formula & space group & case & expt. & functional & V/N [A^3/atom] \\
\hline
C15 HfNi$_2$ & Fd-3m & - & volume 13.72 Å³/atom (diffraction) & LDA & 12.9 \\
Al$_9$Y$_3$N$_2$ & P-3m1 & - & - & r2SCAN & 18.5 \\
VMoPt4 & Pmmm & - & - & MACE-MPA-0 (machine-learned potential) & 15.1 \\
ZrNbP2 & P-6m2 & at 5 GPa & - & OFR2 & 16.6 \\
Ti$_2$Zr$_2$O & P4/mmm & (110) in-plane biaxial strain of -1.6% & - & MACE-MPA-0 (machine-learned potential) & 16.5 \\
HfCrN & P4/nmm & -1% uniaxial strain along [001] & - & r2SCAN & 11.8 \\
Cd$_2$Hg$_2$STe$_3$ & P3m1 & (0001) in-plane biaxial strain of -0.5% & - & Stillinger-Weber (force field) & 31.2 \\
Cr$_2$CoGe & P4/mmm & - & - & HSE03 & 11.4 \\
In3Al2P2N2As & Pm & +3% uniaxial strain along [001] & - & PET-OMat-S (machine-learned potential) & 20.3 \\
PtAgF6 & R-3 & at 8 GPa & - & PBEsol & 11.9 \\
TlSe-type indium monotelluride & - & (100) in-plane biaxial strain of -0.8% & unstrained InTe (Fm-3m): volume 29.22 Å³/atom (diffraction) & PBEsol & 30.2 \\
La$_4$RhAg$_3$ & Pmm2 & (100) in-plane biaxial strain of -0.75% & - & PBEsol & 26.2 \\
BaAlBr6 & Fm-3m & at 6 GPa & - & r2SCAN & 37.3 \\
Lu$_2$Os$_2$O$_7$ pyrochlore & - & - & - & MACE-MPA-0 (machine-learned potential) & 12.0 \\
C$_4$H$_4$S$_2$ & P2$_1$ & - & - & HSE06+D3 & 15.1 \\
MoWPt$_6$Ge$_8$ & R3 & - & - & MACE-MPA-0 (machine-learned potential) & 15.8 \\